crystal & symmetry & system & experiment & method & remark & result \\
\hline
Bi1 Ga1 Ge1 Se4 & I-4m2, tetragonal & under 4 GPa pressure & - & PBE & - & (V − V_0)/V_0 -6.806 % \\
F4 K1 Y1 & R-3m, rhombohedral & shear strain of +1.5% between the [0001] and [1-100] directions & - & LDA (VWN) & - & calculated E_gap 6.8 eV \\
rhombohedral SbI3 & - & +1% isotropic strain within the (0001) plane & unstrained SbI3 (R-3): volume 42.20 Å³/atom (diffraction) & PBE+D3(BJ) & - & volume 41 Å³ per atom \\
Li2YBiS4 & C2/m & - & - & mBJ & - & calculated E_g (direct) 2.963 eV \\
hawleyite (CdS) & - & - & CdS (P63mc): Young's modulus 45 GPa; CdS (hexagonal, P63mc): shear modulus 15 GPa (293 K, polycrystal average from single-crystal data) & PBE & - & modulus of rigidity (Hill average) 17.35 GPa; VRH Young's modulus 46.99 GPa; C11 66.84 GPa; C12 47.38 GPa; C44 25.54 GPa \\
As3 In7 P4 & Cm, monoclinic & under biaxial strain of +2.4% in the (001) plane, other dimensions fixed & - & PBEsol & - & nearest-neighbor distance averaged over all atoms 2.595 Å; minimum first-shell distance around P 2.575 Å; maximum first-shell bond length around phosphorus 2.607 Å \\
Ti & Im-3m, cubic & - & - & PBEsol & - & DOS near E_F (about ±0.2 eV) 2.154 states/eV per atom; average Fermi velocity 3.089 10⁵ m/s \\
ordered In0.75Al0.25P0.75Sb0.25 & Pmm2, orthorhombic & keeping the In3AlAs3Sb lattice & - & HSE06 & - & calculated E_gap 0.9 eV \\
Pt1 Ru3 & Pmm2, orthorhombic & under uniaxial strain of +1.6% in the [010] direction & - & PBEsol & - & volume 14 Å³ per atom \\
Al2 Br1 P1 & R-3m, rhombohedral & under 0.5 GPa pressure & - & PBE & - & DOS near E_F (about ±0.2 eV) 0.431 states/eV per atom \\
ordered In0.75Ga0.25P0.75Sb0.25 & Pmm2, orthorhombic & - & - & PET-MAD-S 1.6 (machine-learned potential) & - & lowest ω_opt(Γ) (< 0 if imaginary) 49.72 cm⁻¹ \\
C1 N2 V2 W1 & Pm, monoclinic & keeping the Ta2WCN2 lattice & - & PBEsol & - & DOS near E_F (about ±0.2 eV) 0.365 states/eV per atom \\
RhCo3Pt & R3m & +1.6% biaxial strain in the (0001) plane & - & LDA (VWN) & - & magnetization M 1.1 μ_B/atom \\
hexagonal BN & - & -2.4% uniaxial deformation along [1-100], cell otherwise fixed & - & LDA & doubtful & hole effective mass (harmonic mean over directions) 0.929 m_0 \\
rock-salt KBr & Fm-3m & - & band gap 7.5 eV & HSE06@PBE & - & calculated E_gap 5.5 eV \\
ordered Hf0.25Zr0.75Se2 & P-3m1, trigonal & -0.8% isotropic strain within the (0001) plane & - & PBE+D3(BJ) & - & strain energy E_s 1.339 meV per atom; average in-plane normal stress (+ tensile, − compressive) -1.119 GPa \\
Ag1 As1 Hg1 S3 & Cc, monoclinic & - & optical gap 1.9 eV (at an unstated temperature) & PW91 & - & calculated E_gap 1.2 eV \\
Ag1 P2 Y1 Zn1 & P3m1, trigonal & - & - & HSE06@PBE & - & calculated E_g (direct) 1.477 eV \\
Fe1 Na1 Nb2 O6 & P4/mmm, tetragonal & under 10 GPa pressure & - & PBE & - & DOS near E_F (about ±0.2 eV) 0.558 states/eV per atom; spin polarization near the Fermi level -74.02 %; highest spin moment of any atom 3.243 μ_B \\
ordered LiGaS0.25Se1.75 & P3m1, trigonal & - & - & r2SCAN+D3(BJ) & - & E_f -0.6 eV per atom \\
SnC2O6 & C2 & - & - & PBEsol & - & volume 10 Å³ per atom \\
O6 Sn1 Sr2 Ti1 & P4/mmm, tetragonal & - & - & PBE & doubtful & CBM effective mass 0.68 m_0 \\
NaCl-type CsF & - & - & bulk modulus 23.5 GPa (NaCl structure, 298 K, adiabatic) & r2SCAN & - & bulk modulus 26 GPa \\
Au1 Mn1 P1 & P-62m, hexagonal & - & - & MACE-MPA-0 (machine-learned potential) & - & E_f 0.1 eV per atom \\